PET-OMat-S (machine-learned potential) run on Zn5STe4 (R3m), +2.4% biaxial strain in the (0001) plane finished: volume = 28.6 Å³/atom
PW91 run on SnSiO4 (Cmmm), -1.5% biaxial strain in the (001) plane finished: calculated smallest direct gap = 2.046 eV
MACE-MPA-0 (machine-learned potential) run on wurtzite HgTe finished: volume = 37.1 Å³/atom; vs experiment: HgTe (F-43m): volume = 33.70 Å³/atom (diffraction)
optB88-vdW run on CuInClBr (Amm2) finished: energy of formation = -0.63 eV/atom
DFT-PBE run on YSc2GaN4 (P4/mmm, tetragonal), +0.75% biaxial strain in the (001) plane finished: hole mass (harmonic mean over directions) = 0.346 m_e, energy relative to the unstrained cell = 1.205 meV/atom, mean in-plane stress, positive in tension = 2.165 GPa
DFT-PBEsol run on B3PAsSb (P3m1, trigonal) finished: hole mass (harmonic mean over directions) = 0.266 m_e, shear modulus (Hill average) = 114.3 GPa, Young's modulus (Hill average) = 266.4 GPa, elastic constant C11 = 292.3 GPa, elastic constant C12 = 55.34 GPa
PET-OMAD-S (machine-learned potential) run on Sn2PbSi5 (Cmm2, orthorhombic) finished: energy of formation = 0.21 eV/atom
DFT (LDA) run on GeSi2O6 (C2, monoclinic), +2.4% uniaxial strain along [100] finished: volume = 12.2 Å³/atom